Simulation summary

According to N12, Mn2RuC6As6 (space group P-31m) (remark: without LO-TO splitting) has a highest Γ-point phonon frequency of 1058 cm-1.

According to r²SCAN+D3(BJ), cubic O₃RbTa has a computed energy gap of 2.53 eV.

At the PBEsol level, Cd₄Hg₂STe₅ (space group P3m1, no. 156) (-1% biaxial strain in the (0001) plane) shows a frequency of the lowest Γ-point optical mode (negative values denote imaginary frequencies) of 15.36 cm-1.

According to r2SCAN, MgCdZnS3 (space group R3m) (-2% uniaxial strain along [11-20]) (remark: without LO-TO splitting) has a highest Γ-point phonon frequency of 369 cm-1.

According to PBEsol, N₆Zn (space group C2, no. 5) has a volume of 14.1 Å3/atom.

At the PBEsol level, Cu₄NiZr (space group F4̄3m, no. 216) (on the lattice of ZrAuCu4) shows a computed energy gap of 0.00 eV.

According to AM05, α′-Ag₃In (space group Pm3̄m, no. 221) (+1% uniaxial strain along [111]) (remark: doubtful: the k-mesh, or the interpolation on it, may be too coarse) has a volume of 17.8 Å3/atom. In the lab, unstrained Ag3In (Pm-3m) shows a volume of 17.79 Å³/atom (diffraction).

According to HSE06, LaMgNi2Ga2 (space group P-3m1) (at 9 GPa) (remark: without LO-TO splitting) has a highest Γ-point phonon frequency of 341 cm-1.

At the TM level, RuSi₂Ti₂ (space group Immm, no. 71) (-0.8% biaxial strain in the (001) plane) shows an electronic density of states near the Fermi level (within about 0.2 eV) of 0.625 states/eV per atom, an elastic strain energy of 2.942 meV per atom and an average in-plane stress (tensile positive) of -3.811 GPa.

According to r2SCAN, GaInN₄Sc₂ (space group P2/m, no. 10) has a computed smallest direct gap of 2.254 eV.

At the r²SCAN+D3(BJ) level, Sr4Ti3O10 (space group I4/mmm) (+0.5% biaxial strain in the (001) plane) shows a mean electronic dielectric constant ε∞ of 5.090, a zero-frequency electronic refractive index (directional average) of 2.256 and a birefringence Δn (ne − no) of -0.032. Experimentally, unstrained Sr4Ti3O10 (I4/mmm) has an electronic permittivity of 4.7 (powder, infrared reflectivity fit).

At the PBEsol level, Ag3Zn5 (space group Cmmm) shows a volume of 14.9 Å3/atom.